Computed values

Tl2Mn3Se4 (thallium manganese selenide) (Ibam, #72) was studied in r2SCAN, where its magnetic moment equals 0.00 μB per atom.
Y2Te3 (P-3m1) was studied in r2SCAN+rVV10, where its D_calc equals 5.30 g/cm³, its energy above the convex hull of competing phases equals 80 meV per atom and its cohesive energy (E_coh) equals 4.84 eV/atom.
InSnIBr2 (Cm, #8) was studied in r2SCAN, where its ΔEf equals -0.67 eV/atom.
Nb3V3O13 (niobium vanadium oxide) (Cm, #8) was studied in r2SCAN, where its D_calc equals 4.37 g/cm³ and its cohesive energy (E_coh) equals 6.46 eV/atom.
HfCo6BP3 (P-6m2) was studied in r2SCAN, where its site magnetic moment (max.) equals 0.66 Bohr magnetons, its magnetisation μ0M equals 0.27 T, its magnitude of the spin polarization at the Fermi level equals 16 % and its magnetic energy difference ΔE = E_other − EFM (lowest-energy other order) equals 5 meV per magnetic atom.
Mn4NiRh2Pd intermetallic (I4/mmm, #139) was studied in r2SCAN, where its average volume per atom equals 13.9 Å3/atom.
Lu2Ni6B (lutetium nickel boride) (Fm-3m, #225) was studied in PBE, where its D_calc equals 10.15 g/cm³, its energy above the convex hull of competing phases equals 33 meV per atom, its cohesive energy (E_coh) equals 5.25 eV/atom and its total density of states (TDOS) at EF equals 1.15 per eV per atom.
CaCu2S2 (calcium copper sulfide) (I41/amd, #141) (compare: structure) was studied in PBE against the same structure, where its E_PBE − E_PBE(lower structure in the trial's report) equals 30 meV per atom.
Cs2LiGaF6 (cesium lithium gallium fluoride) (P-3m1, #164) was studied in PBE, where its ΔEf equals -2.82 eV/atom.
Within r2SCAN, KAg2F6 (Aea2) is found to have a ΔEf of -1.67 eV/atom.
Within r2SCAN, CaRuSi (calcium ruthenium silicide) (P4/nmm, #129) is found to have a ΔEf of -0.72 eV/atom.
LiCoAlF6 (lithium cobalt aluminum fluoride) (P312, #149) was studied in r2SCAN+U, where its D_calc equals 3.81 g/cm³ and its energy above the convex hull of competing phases equals 7 meV per atom.
Within diffusion Monte Carlo on cohesion (with LDA's fixed nodes, against r2SCAN+rVV10), BaAlSiH (P3m1, #156) is found to have a DMC correction to the cohesive energy of -0.25 eV/atom.
Within PBE, Li2CeSi2 (lithium cerium silicide) (I4/mmm, #139) is found to have a D_calc of 3.72 g/cm³, an energy above the convex hull of competing phases of 21 meV per atom, a cohesive energy (E_coh) of 3.80 eV/atom and a total density of states (TDOS) at EF of 0.81 per eV per atom.
Within r2SCAN, TaRuSn intermetallic (F-43m, #216) is found to have a magnetic moment of 0.00 μB per atom.
Within r2SCAN, La2Bi2Ti3O12 (Fmm2) is found to have a ΔEf of -2.99 eV/atom.
Ca2Ir2Ge (calcium iridium germanide) (Immm, #71) was studied in r2SCAN, where its magnetic moment equals 0.00 μB per atom.
CaScIr4B4 (calcium scandium iridium boride) (F222, #22) was studied in r2SCAN, where its incompressibility equals 197 GPa.
Ca4GdO(BO3)3 (Cm, #8) was studied in r2SCAN, where its ΔEf equals -3.22 eV/atom.
Within r2SCAN, CsTlSr2Cl6 (cesium thallium strontium chloride) (I4/mmm, #139) is found to have a magnetic moment of 0.00 μB per atom.
Within r2SCAN, Na3Pb4Sn intermetallic (I4122, #98) (without spin polarization) is found to have a ΔEf of -0.17 eV/atom.
NaB2CN (Pmmn, #59) was studied in r2SCAN, where its average volume per atom equals 10.8 Å3/atom.
FePdCl6 (iron palladium chloride) (C2, #5) was studied in r2SCAN+U+rVV10, where its D_calc equals 2.79 g/cm³.
SrHg intermetallic (Pm-3m, #221) was studied in PBE, where its average volume per atom equals 32.4 Å3/atom. As measured, it has a volume of 30.93 Å³/atom (diffraction).
Within r2SCAN+rVV10, CsAuO2 (Cmcm) is found to have a D_calc of 6.35 g/cm³, an energy above the convex hull of competing phases of -78 meV per atom and a cohesive energy (E_coh) of 3.48 eV/atom.
Within r2SCAN, KPt2Se3 (potassium platinum selenide) (R-3m, #166) is found to have a D_calc of 7.16 g/cm³, an energy above the convex hull of competing phases of -58 meV per atom and a cohesive energy (E_coh) of 4.05 eV/atom.
Within r2SCAN+rVV10, FeO (iron oxide) (P42/mmc, #131) is found to have a magnetic moment of 0.00 μB per atom.
pyrochlore Lu2Tc2O7 was studied in r2SCAN, where its computed direct band gap equals 1.48 eV.
Within r2SCAN, KLuHgF6 (P-6) is found to have an average volume per atom of 13.0 Å3/atom.
Tl2CuF4 (thallium copper fluoride) (P21/c, #14) was studied in r2SCAN+rVV10, where its ΔEf equals -1.89 eV/atom.
K2NaFeO2 (potassium sodium iron oxide) (P4/nmm, #129) was studied in r2SCAN, where its D_calc equals 2.63 g/cm³, its energy above the convex hull of competing phases equals 60 meV per atom and its cohesive energy (E_coh) equals 3.43 eV/atom.
CoCrO(PO4) (Pnma) was studied in a study of an altermagnet's splitting in HSE06 (with r2SCAN+U's k-mesh correction) (remark: from a coarse k-mesh), where its HSE06 mean altermagnetic band splitting equals 0.018 eV.